Crystal & Space group & Functional & Remark & Result & experimental value \\
\hline
KMgRhF6 & F-43m & rev-vdW-DF2 & - & net magnetic moment μ 0.0 Bohr magnetons per atom & - \\
aluminum chromium oxide (AlCrO$_{3}$) & #161 & HSE06 & - & computed band gap 4.8 eV & - \\
thorium aluminum hydride (Th$_{2}$AlH$_{4}$) & #87 & r²SCAN & - & enthalpy of formation -0.5 eV atom⁻¹ & - \\
cesium bismuth magnesium selenide (CsBiMgSe$_{3}$) & #63 & HSE06 & - & computed smallest direct gap 1.67 eV & - \\
strontium lanthanum platinum arsenide (SrLaPtAs) & #160 & r²SCAN+rVV10 & - & enthalpy of formation -1.2 eV atom⁻¹ & - \\
intermetallic NiPdZn$_{2}$ & #123 & r²SCAN & - & net magnetic moment μ 0.0 Bohr magnetons per atom & - \\
lithium nickel ruthenium germanide (LiNiRuGe) & #131 & r²SCAN, from the Fermi surface & - & average Drude plasma frequency 5.07 eV & - \\
antiperovskite Mn3SnN & Pm-3m & r²SCAN & - & Fermi velocity (RMS average) 3.65 10⁵ m/s; ω_p²(majority spin) − ω_p²(minority spin) 0.0 eV² & - \\
potassium indium arsenide (K$_{3}$In$_{2}$As$_{3}$) & #64 & r²SCAN+rVV10 & - & D$_{calc}$ 3.85 g/cm3; E$_{hull}$ (compound itself excluded from the hull) -8 meV atom⁻¹; cohesive energy E$_{c}$ 2.75 eV atom⁻¹ & - \\
Rb$_{2}$MoO$_{3}$(SeO$_{3}$) & #62 & r²SCAN & - & D$_{calc}$ 4.20 g/cm3; E$_{hull}$ (compound itself excluded from the hull) -13 meV atom⁻¹; cohesive energy E$_{c}$ 4.52 eV atom⁻¹ & - \\
Ta2Pd2GaAl & P-4m2 & HSE06 & - & enthalpy of formation -0.4 eV atom⁻¹ & - \\
calcium aluminum telluride (CaAl$_{2}$Te$_{4}$) & #15 & r²SCAN+rVV10 & - & bulk modulus B 27 GPa & - \\
rubidium lithium zirconium telluride (Rb$_{2}$Li$_{2}$ZrTe$_{4}$) & #132 & r²SCAN & - & enthalpy of formation -1.2 eV atom⁻¹ & - \\
YTeBr & #11 & r²SCAN+D4 & - & electron effective mass for density of states calculations 1.29 m₀; smallest splitting between the lowest and next conduction bands near the conduction band minimum 0.00 eV; m*$_{e}$ along the lightest axis 0.39 m₀; maximum directional electron effective mass 1.56 m₀; splitting between the lowest and next conduction bands at the conduction band minimum 0.03 eV; hole density-of-states effective mass 1.55 m₀ & - \\
mercury palladium platinum sulfide (HgPdPt$_{3}$S$_{5}$) & #5 & HSE06 with spin-orbit coupling & - & computed band gap 1.6 eV & - \\
LaPS & #62 & r²SCAN+rVV10 & - & enthalpy of formation -1.9 eV atom⁻¹ & - \\
strontium bismuth hydride (Sr$_{2}$BiH) & #129 & r²SCAN & - & enthalpy of formation -1.0 eV atom⁻¹ & - \\
lithium palladium bromide (Li$_{2}$PdBr$_{6}$) & #162 & r²SCAN+rVV10 & without LO-TO splitting & top zone-centre optical mode 289 cm⁻¹ & - \\
barium cobalt phosphide (BaCo$_{2}$P$_{2}$) & #139 & PBEsol & - & cell volume per atom 17 Å^3/atom & - \\
Y2Cu & Pnma & r²SCAN & - & enthalpy of formation -0.2 eV atom⁻¹ & - \\
LiSiBO$_{4}$ & #82 & r²SCAN & - & cell volume per atom 9 Å^3/atom & volume = 9.29 Å³/atom (diffraction) \\
ordered In$_{0.2}$Ga$_{0.6}$Al$_{0.2}$ & #107 & r²SCAN & - & cell volume per atom 20 Å^3/atom & - \\
NaMn$_{2}$SbSe & #99 & r²SCAN & - & average electron effective mass 1.06 m₀ & - \\
Ca$_{2}$OF$_{2}$ & #164 & r²SCAN & - & D$_{calc}$ 3.28 g/cm3; E$_{hull}$ (compound itself excluded from the hull) 62 meV atom⁻¹; cohesive energy E$_{c}$ 5.53 eV atom⁻¹ & - \\
thorium beryllium silicide (ThBe$_{2}$Si$_{2}$) & #139 & PBEsol with the coupling to phonons & - & Sommerfeld coefficient 7.74 mJ/(mol K²) & - \\
intermetallic LiIrPtGa & #216 & PBEsol & - & D$_{calc}$ 14.88 g/cm3; density of states at the Fermi energy 0.24 per eV per atom & - \\
potassium cobalt titanium oxide (KCoTiO$_{4}$) & #5 & r²SCAN+rVV10 & - & cell volume per atom 13 Å^3/atom & - \\
Hg2TeS & I-42d & r²SCAN+rVV10 & - & enthalpy of formation -0.2 eV atom⁻¹ & - \\
Ga$_{2}$SbSeBr & #36 & HSE06+D3 & - & enthalpy of formation -0.5 eV atom⁻¹ & - \\
monoclinic RbH$_{2}$PO$_{4}$ & #11 & r²SCAN+rVV10 & - & cell volume per atom 13 Å^3/atom & volume = 13.58 Å³/atom (diffraction) \\
N3S3Cl3 & R3m & r²SCAN+D4 & - & computed smallest direct gap 3.06 eV & - \\
CoTeCl & #12 & r²SCAN+rVV10 & - & ε$_{s}$ 12 & - \\